{"compound": "ordered In₀.₅Ga₀.₅S", "space_group": "R3m, #160", "system": "two-dimensional (2D) nanosheet, 4-layer", "method": "HSE06@PBE", "calculated energy gap [eV]": 1.67}
{"compound": "AlY₂Si₂", "space_group": "Immm, #71", "system": "(100) surface, slab thickness = 12.2 Å", "method": "r²SCAN", "calculated energy gap [eV]": 0.00}
{"compound": "Al₄Cu", "system": "(001) slab, approximately 12 Å thick, {311} in cubic notation", "method": "r2SCAN+D3(BJ)", "calculated energy gap [eV]": 0.00}
{"compound": "BCT-ZnO", "system": "(100) surface, slab thickness = 5.5 Å", "method": "HSE06@PBE", "remark": "doubtful: differences from other cells or methods may come from unequal k-meshes, smearings or other settings", "calculated energy gap [eV]": 3.24, "observed": "bulk ZnO (P63mc): band gap 3.2 eV (300 K)"}
{"compound": "FeNiB2", "space_group": "Pmn21", "system": "(010) surface, 5.1 Å film", "method": "revPBE", "remark": "doubtful", "calculated energy gap [eV]": 0.00}
{"compound": "OsSe2", "space_group": "Pnnm", "method": "HSE", "calculated energy gap [eV]": 1.00}
{"compound": "Pb4Hf2TiSnO12", "space_group": "I4mm", "method": "r²SCAN", "calculated energy gap [eV]": 2.88}
{"compound": "rhombohedral LaOF", "space_group": "R3̄m, #166", "system": "(0001) surface, slab thickness = 6.7 Å", "method": "PW91", "calculated energy gap [eV]": 4.08}
{"compound": "ordered Hg₀.₅Zn₀.₅Se", "space_group": "P3m1, #156", "method": "HSE", "calculated energy gap [eV]": 0.83}
{"compound": "HgSO₄", "space_group": "Pmn2₁, #31", "method": "PBE+D3(BJ)", "calculated energy gap [eV]": 1.44, "observed": "band gap 4.13 eV (298 K, UV-Vis-NIR transmittance)"}
{"compound": "zinc-blende GaP", "space_group": "F-43m", "system": "(110) surface, 7.8 Å film", "method": "LAK", "calculated energy gap [eV]": 1.82, "observed": "bulk GaP (cubic, F-43m): band gap 2.26 eV (300 K)"}
{"compound": "NiTiSi", "space_group": "P4/nmm, #129", "system": "(001) surface, slab thickness = 12.4 Å", "method": "GGA-PBE", "calculated energy gap [eV]": 0.00}
{"compound": "zinc-blende HgSe", "space_group": "F4̄3m, #216", "system": "(110) surface, slab thickness = 13.1 Å", "method": "WC", "calculated energy gap [eV]": 0.41, "observed": "bulk HgSe (F-43m): band gap 0.0 eV (zero-gap material)"}
{"compound": "Ti₃O₅", "system": "(001) slab, thickness t ≈ 10 Å", "method": "GGA-PBEsol", "calculated energy gap [eV]": 0.00}
{"compound": "InAs", "system": "(001) slab, ~14 Å thick, outermost As replaced by Bi", "method": "GGA-PBE", "calculated energy gap [eV]": 0.00}
{"compound": "ordered HgS₀.₅Se₀.₅", "space_group": "P3m1, #156", "system": "(112̄0) surface, slab thickness = 4.3 Å", "method": "HSE", "calculated energy gap [eV]": 2.31}
{"compound": "YScInN3", "system": "(010) film, about 7 Å thick (on the ordered crystal's own axes), with Ga for the outermost Y", "method": "HSE", "calculated energy gap [eV]": 1.24}
{"compound": "ordered Mg₀.₂₅Cd₀.₇₅O", "space_group": "Cm, #8", "system": "(010) surface, slab thickness = 8.9 Å", "method": "LDA", "calculated energy gap [eV]": 0.85}
{"compound": "CsCdBr3", "space_group": "P63/mmc", "method": "HSE06@PBE", "calculated energy gap [eV]": 4.01, "observed": "optical gap 4.1 eV (experimental value quoted from earlier work)"}
{"compound": "Cd₂MgTe₃", "space_group": "P3m1, #156", "method": "PBE+D3(BJ)", "calculated energy gap [eV]": 1.02}
{"compound": "AlB₂N₃", "space_group": "Amm2, #38", "method": "HSE06@PBE", "calculated energy gap [eV]": 4.54}
{"compound": "AlCuNCl", "space_group": "P3m1, #156", "system": "(112̄0) surface, slab thickness = 4.9 Å", "method": "GGA-PBE", "calculated energy gap [eV]": 0.99}
{"compound": "ZrPbO₃", "space_group": "Amm2, #38", "method": "HSE06@PBE", "calculated energy gap [eV]": 3.67}
{"compound": "ordered HgSe₀.₅Te₀.₅", "space_group": "P3m1, #156", "method": "PBE+D3(BJ)", "calculated energy gap [eV]": 0.00}
{"compound": "AsP", "space_group": "R3m, #160", "system": "(112̄0) surface, slab thickness = 9.1 Å", "method": "LDA", "calculated energy gap [eV]": 0.15, "observed": "bulk AsP (alloy, Cmce): band gap 0.23 eV (FTIR absorption)"}
{"compound": "SrSi₂", "space_group": "Fddd, #70", "method": "SCAN", "calculated energy gap [eV]": 0.00, "observed": "SrSi2 (SrSi2 type, P4332): band gap 0.04 eV (thermal gap from carrier density at 180-300 K, Hall carrier density)"}
{"compound": "MgAs₂O₆", "space_group": "P4₂/mnm, #136", "method": "HSE06@PBE", "calculated energy gap [eV]": 2.44}
{"compound": "AlYO₃", "space_group": "R3̄c, #167", "system": "(112̄0) surface, slab thickness = 10.5 Å", "method": "GGA-PBEsol", "calculated energy gap [eV]": 4.13}
{"compound": "AlAs", "method": "GGA-PBE", "calculated energy gap [eV]": 1.50, "observed": "band gap 2.15 eV (zincblende, 300 K, indirect, excitonic gap, photoluminescence)"}
{"compound": "Zr₂Hf₂SiGe₃O₁₆", "space_group": "P4̄m2, #115", "method": "GGA-PBE", "calculated energy gap [eV]": 4.54}
{"compound": "ordered PtGe₀.₅Si₀.₅", "space_group": "P2₁/m, #11", "system": "(010) surface, slab thickness = 7.3 Å", "method": "RPBE", "calculated energy gap [eV]": 0.00}
{"compound": "CoRuGeSi", "space_group": "P2₁, #4", "method": "GGA-PBEsol", "calculated energy gap [eV]": 0.00}